{"formula": "defect chalcopyrite HgAl₂S₄", "case": "on the lattice of HgGa2S4", "xc": "AM05", "computed minimum direct energy gap [eV]": 2.152}
{"formula": "cubic MoBr₆", "sg": "Im-3m", "xc": "DFT-LDA", "computed minimum direct energy gap [eV]": 0.833}
{"formula": "monoclinic Sc₂O₃", "lab value": "Sc2O3 (Ia-3): band gap = 6.3 eV", "xc": "HSE", "computed minimum direct energy gap [eV]": 5.546}
{"formula": "cubic PbMgFeH₆", "sg": "F-43m", "case": "at 4 GPa", "xc": "HSEsol", "computed minimum direct energy gap [eV]": 2.343}